DFT results

TiTaAg2 [#123]
functional: SCAN
net magnetization: 0.23 Bohr magnetons per atom

ThCr2Si2-type LaCo2P2, opposite spins on successive (100) layers
functional: PBE
net magnetization: 0.00 Bohr magnetons per atom
experiment: LaCo2P2 (I4/mmm): saturation moment per atom 0.16 μB

Cr2AgTe4 [#227]
functional: PBEsol
net magnetization: 0.78 Bohr magnetons per atom

Ca2Mn2SiO7 [#4]
functional: r²SCAN
net magnetization: 0.00 Bohr magnetons per atom

V9FeO15F5 [#38]
functional: r²SCAN
net magnetization: 0.60 Bohr magnetons per atom

β-iron monoboride [#62]
functional: PBEsol
net magnetization: 0.58 Bohr magnetons per atom
experiment: saturation moment per atom 0.56 μB (FeB type, bulk magnetic measurements)

FeCoNi [#10]
functional: LDA
net magnetization: 1.60 Bohr magnetons per atom
experiment: Fe0.333Co0.333Ni0.333 (alloy, Fm-3m): saturation moment per atom 1.702 μB (5 K, SQUID magnetometry)

delafossite AgCrO2 [R-3m]
functional: r²SCAN
net magnetization: 0.75 Bohr magnetons per atom

Ti2MnRu [P4/mmm]
functional: LDA
net magnetization: 0.06 Bohr magnetons per atom

VNiI2F [#12]
functional: PBEsol
net magnetization: 0.00 Bohr magnetons per atom

LaMnGa2 [#123], biaxial ε∥ = -1.2%, (001) plane
functional: PBEsol
net magnetization: 0.78 Bohr magnetons per atom

VSnSe4 [#164]
functional: LDA (VWN)
net magnetization: 0.18 Bohr magnetons per atom

K3Ni2O4 [#63]
functional: PBE+U
net magnetization: 0.00 Bohr magnetons per atom

La3TiO6 [Pm]
functional: PBEsol+U
net magnetization: 0.10 Bohr magnetons per atom

MnCu2 [#62]
functional: LDA
net magnetization: 0.00 Bohr magnetons per atom

RuCoNi3Al5 [Amm2]
functional: PBE
net magnetization: 0.09 Bohr magnetons per atom

Nb6CrAs4 [#12]
functional: PBE
net magnetization: 0.20 Bohr magnetons per atom

MnFeNi2 [#119], biaxial ε∥ = +1.2%, (001) plane
functional: r²SCAN
remark: not the ground state
net magnetization: 1.94 Bohr magnetons per atom

Ba3VMnO8 [#160]
functional: LDA+U
net magnetization: 0.15 Bohr magnetons per atom

HfNbTi2O8 [#65]
functional: PBEsol
net magnetization: 0.06 Bohr magnetons per atom

CrGa4 [#12], biaxial ε∥ = -1%, (001) plane
functional: PBEsol
net magnetization: 0.00 Bohr magnetons per atom

TaCo2 [Fd-3m], +1% biaxial strain in the (111) plane, other dimensions held
functional: LDA
net magnetization: 0.17 Bohr magnetons per atom

defect antifluorite Li6CoO4
functional: SCAN
net magnetization: 0.27 Bohr magnetons per atom

VSnS2Se2, nanosheet, in-plane uniaxial ε = +1.5%, ⊥ shortest lattice translation, other dimensions kept constant
functional: AM05
net magnetization: 0.13 Bohr magnetons per atom

Hf2VNi [#123]
functional: PBEsol
net magnetization: 0.05 Bohr magnetons per atom

stannite-type CFTSe
functional: r²SCAN
remark: not the ground state
net magnetization: 0.48 Bohr magnetons per atom

ZnFeSe2 [#115]
functional: LDA
remark: not the ground state
net magnetization: 0.96 Bohr magnetons per atom

BaMn2F8 [#97]
functional: r²SCAN
net magnetization: 0.00 Bohr magnetons per atom

Fe2SbTe [#187]
functional: LDA
net magnetization: 0.58 Bohr magnetons per atom

CdMnPI [Cm]
functional: LDA
net magnetization: 0.00 Bohr magnetons per atom

RbCu2FeO3 [#62]
functional: r²SCAN
net magnetization: 0.71 Bohr magnetons per atom

NiAlF5 [#12]
functional: PBEsol
net magnetization: 0.00 Bohr magnetons per atom